Calculated properties

1. orthorhombic strontium plumbate: r2SCAN (remark: doubtful) mean electronic relative permittivity 5.723, long-wavelength refractive index (mean over directions) 2.392
2. magnesium molybdenum selenide MgMoSe$_{4}$ (space group P2/c): PBEsol computed band gap 0.0 eV
3. BaOBr (space group C2/m): HSE06+D3 (remark: doubtful: two programs disagree under rVV10) computed band gap 4.3 eV
4. SrCuPtSn$_{2}$ intermetallic (space group I$\bar{4}$m2): PET-OMat-S (machine-learned potential) lowest optical phonon at the zone centre (negative if imaginary) -44.40 cm⁻¹
5. In$_{2}$Ga$_{4}$PSb$_{5}$ (space group P3m1): r2SCAN density 5.396 g/cm³, mean distance to the nearest neighbour 2.628 Å, lattice constant a 4.362 Å, lattice constant c 21.45 Å, mean distance from the In site to its 4 nearest neighbours 2.770 Å
6. fluorite-type barium bromide: r2SCAN+D3(BJ) density 4.359 g/cm³, mean distance to the nearest neighbour 3.325 Å, mean distance from Br to its 4 nearest neighbours 3.325 Å [experimental value: BaBr2 (Pnma): density = 4781 kg/m³ (297 K)]
7. strontium calcium oxide SrCaO$_{2}$ (space group I4$_{1}$/amd), uniaxial strain ∥ [110]: +1.5%: r2SCAN energy relative to the unstrained cell 1.721 meV/atom, uniaxial stress, positive in tension 2.357 GPa
8. Ir$_{2}$CuNiAl$_{4}$ intermetallic (space group C222): HSE06 elastic Debye temperature 454.4 K
9. GeO$_{2}$ (germanium dioxide) (space group Pbca): r2SCAN static dielectric constant 12 [experimental value: GeO2 (P42/mnm): static permittivity = 14.5 (single crystal, in the basal plane, infrared reflectance)]
10. platinum tin selenide PtSnSe (space group Pca2$_{1}$): mBJ electron effective mass 0.17 m_e
11. SnAg$_{2}$SSe$_{2}$ (space group Cmc2$_{1}$): PBEsol (remark: without LO-TO splitting) highest zone-center phonon 287 cm-1
12. N$_{2}$SeS$_{2}$O$_{2}$ (space group C2/c): LDA lowest optical phonon at the zone centre (negative if imaginary) 45.52 cm⁻¹